Computed values

Calculations on Sc$_{2}$NiIn (#123) with DFT (PBEsol) yield a bulk modulus of 93 GPa.
With DFT (PBEsol), we obtain for TaRh$_{4}$Al$_{5}$ (#123) a volume of 13.8 Å³ per atom.
Calculations on BeS (P63/mmc) with optB86b-vdW yield an energy relative to the wurtzite structure of 487.1 meV/atom.
Calculations on CoNiAgIr (#25) (uniaxial strain ∥ [010]: +0.5%) with vdW-DF-cx yield a density of states within about 0.2 eV of the Fermi level of 1.422 states/eV per atom, a mean Fermi velocity of 1.992 10⁵ m/s, a spin polarisation near the Fermi level of -44.15 % and a largest spin moment on one atom of 1.631 μB.
Calculations on Cr$_{3}$Ga (#225) with HSE12 yield a net moment of 0.82 μB per atom.
With SevenNet-0 (machine-learned potential), we obtain for VAg$_{2}$ (#191) (remark: not the ground state) a shear modulus (Hill average) of 36.55 GPa, a Young's modulus (Hill average) of 99.79 GPa, an elastic constant C11 of 198.4 GPa, an elastic constant C12 of 114.9 GPa, an elastic constant C13 of 44.24 GPa and an elastic constant C33 of 309.8 GPa.
With r²SCAN+D3(BJ), we obtain for Nb2O2IBr3 (P1) a volume of 24.0 Å³ per atom.
Calculations on HfPt$_{2}$Si$_{2}$ (#139) with PET-OMat-S (machine-learned potential) yield an elastic constant C11 of 35.16 GPa, an elastic constant C12 of 344.2 GPa, an elastic constant C13 of 152.0 GPa, an elastic constant C33 of 294.2 GPa and an elastic constant C44 of 45.40 GPa.
With DFT (PBEsol), we obtain for ordered Ga$_{0.5}$Al$_{0.5}$P$_{0.5}$Sb$_{0.5}$ (#26) a bulk modulus of 66 GPa.
With DFT (PBEsol), we obtain for B$_{4}$PAs$_{2}$Sb (#25) (+0.5% (100) biaxial strain) an energy relative to the unstrained cell of 0.723 meV/atom and a mean in-plane stress, positive in tension of 1.702 GPa.
With DFT (PBEsol), we obtain for Mg$_{2}$LaScMn$_{4}$Al$_{2}$ (#21) a density of 4.766 g/cm³, a lattice constant a of 5.859 Å, a lattice constant c of 5.874 Å, a mean distance from La to its 16 nearest neighbours of 3.197 Å and a mean distance from Sc to its 16 nearest neighbours of 3.183 Å.
With HSE06 hybrid DFT, we obtain for Sr2Bi2O7 (Imma) (-0.5% biaxial strain in the (010) plane) a volume of 14.9 Å³ per atom.
Calculations on CoPd$_{5}$ (#65) with PET-OMat-S (machine-learned potential) yield an energy of formation of 0.01 eV per atom.
With LDA (VWN), we obtain for GdRu2 (Fd-3m) (remark: not the ground state) a density of states within about 0.2 eV of the Fermi level of 1.265 states/eV per atom and a largest spin moment on one atom of 6.926 μB.
With PET-OMat-S (machine-learned potential), we obtain for NbAg$_{2}$Au$_{2}$ (#8) a transverse speed of sound in a polycrystal of 1.538 km/s and an elastic Debye temperature of 198.3 K.
With r2SCAN meta-GGA, we obtain for ThCr2Si2-type BaRu$_{2}$As$_{2}$ a resistivity from phonons at 300 K (in the basal plane) of 25.43 μΩ cm, a resistivity from phonons at 300 K (along c) of 40.87 μΩ cm, an electron-phonon coupling constant λ of 0.225 and an electrons' mean free path at 300 K of 9.793 nm. As measured, it has a resistivity of 170 μΩ cm (polycrystal, 310 K, DC four-probe).
With r2SCAN meta-GGA, we obtain for Sr$_{4}$PtPd (#2) a computed band gap of 0.00 eV.
With WC, we obtain for LaAgZn$_{2}$ (#160) (remark: doubtful: it includes the strain energy of another functional's geometry) an energy of formation of -0.23 eV per atom.
With HSE06+D3(BJ), we obtain for ordered VS$_{0.5}$SeTe$_{0.5}$ (#156) a density of states within about 0.2 eV of the Fermi level of 0.153 states/eV per atom, a spin polarisation near the Fermi level of 27.26 % and a largest spin moment on one atom of 1.663 μB.
With HSE06 hybrid DFT, we obtain for WRuAl$_{2}$ (#63) a volume of 14.3 Å³ per atom.
With DFT (PBEsol), we obtain for TiNiB (#63) a density of states within about 0.2 eV of the Fermi level of 0.608 states/eV per atom, a shear modulus (Hill average) of 143.6 GPa, a Young's modulus (Hill average) of 354.9 GPa, a Drude plasma energy (mean over directions) of 4.342 eV, a resistivity times mean free path, ρλ (mean over directions) of 10.06 10⁻¹⁶ Ω m² and a Poisson's ratio (Hill average) of 0.235.
With DFT (PBEsol), we obtain for SrNiAuZn2 (Cmcm) (remark: without LO-TO splitting) a top optical phonon of 228 cm⁻¹.
Calculations on CdPb$_{3}$S$_{2}$Se$_{2}$ (#25) with vdW-DF2 (remark: doubtful: the gap is so narrow that the bands may be inverted) yield a mean electron mass of 0.26 electron masses.
With DFT (PBEsol), we obtain for La$_{2}$ScAlO$_{6}$ (#148) an energy of formation of -3.49 eV per atom.
Calculations on Y2ZrO5 (Cmcm) with optB86b-vdW yield a mean electron mass of 0.79 electron masses.
With r2SCAN meta-GGA, we obtain for Ga$_{4}$Al$_{3}$NAs$_{6}$ (#160) (remark: without LO-TO splitting) a top optical phonon of 595 cm⁻¹.
With DFT (PBEsol), we obtain for ordered Sc$_{0.5}$Al$_{0.5}$N (#123) (+1.6% (001) biaxial strain) (remark: without LO-TO splitting) a top optical phonon of 641 cm⁻¹.
With DFT (PBEsol), we obtain for B2 CoAl (#221) a volume of 11.2 Å³ per atom.
Calculations on GaAl$_{2}$Sb$_{3}$ (#31) with PET-OMat-S (machine-learned potential) yield a mean lattice thermal conductivity at 300 K of 24.74 W/(m K) and a mean lattice thermal conductivity at 300 K with a single isotope of each element of 25.08 W/(m K).
Calculations on CoPdNi4 (Cmmm) (+2.25% biaxial strain in the (001) plane) with PBEsol+SOC yield a density of states within about 0.2 eV of the Fermi level of 1.488 states/eV per atom, a largest spin moment on one atom of 1.862 μB and a largest orbital moment on one atom, in size of 0.103 μB.
Calculations on Hf$_{2}$ZnN (#166) (+1.2% (0001) biaxial strain) with PET-OMat-S (machine-learned potential) yield a volume of 15.9 Å³ per atom.
Calculations on Y$_{3}$LiCu$_{2}$ (#123) with PET-MAD-S 1.6 (machine-learned potential) yield an energy of formation of -0.13 eV per atom.